Computed values

* TcIn$_{7}$Ag$_{8}$Te$_{8}$Se$_{8}$ (C2, No. 5): HSEsol calculated band gap 0.80 eV
* GaRh$_{3}$Sc$_{2}$ (P$\bar{3}$m1, No. 164): r2SCAN root-mean-square Fermi velocity 4.11 10⁵ m/s, plasma frequency along a 2.00 eV, plasma frequency along b 2.00 eV, plasma frequency along c 2.06 eV
* VSr$_{2}$Cl$_{6}$ (30$\bar{3}$2) (P321, No. 150): r2SCAN surface energy 0.34 J/m²
* InTi$_{3}$C$_{2}$ MAX phase: PBEsol net magnetic moment 0.00 μB per atom
* inverse perovskite Dy3InN, (210) slab: r2SCAN surface energy 1.52 J/m²
* Ni5CuSi3 (P63/mcm): r2SCAN density 7.53 g/cm³, energy above competing phases 37 meV/atom, cohesive energy 5.00 eV/atom, states at Fermi level 0.39 per eV per atom
* Mo$_{3}$NaS$_{3}$ (11$\bar{2}$0) (P6$_{3}$/m, No. 176): r2SCAN surface energy 0.22 J/m²
* wolframite-type NbScO$_{4}$ (P2/c, No. 13), indium on the niobium site ($\mathrm{In_{Nb}}$): r2SCAN, against HSE06's band edges defect's deepest level, from the nearer band edge 1.44 eV
* GaMnV$_{6}$ (10$\bar{1}$7) (R$\bar{3}$m, No. 166): r2SCAN work function 3.80 eV
* ZnGeO$_{3}$ ilmenite: r2SCAN bulk modulus 195 GPa
* Ir$_{2}$LaB$_{2}$ (Fddd, No. 70), pH: 7: a Pourbaix diagram (r2SCAN, with tabulated energies of ions and oxides) driving force to decompose in water at pH 7 and 0 V 1.61 eV per atom, share of its atoms other than O and H that dissolve or leave as gas at pH 7 and 0 V 60 %, volume of the solids with oxygen that it turns into at pH 7 and 0 V, over its own 0.0
* Y4Co4Ga (C2/m): r2SCAN+rVV10 volume 19.4 Å³ per atom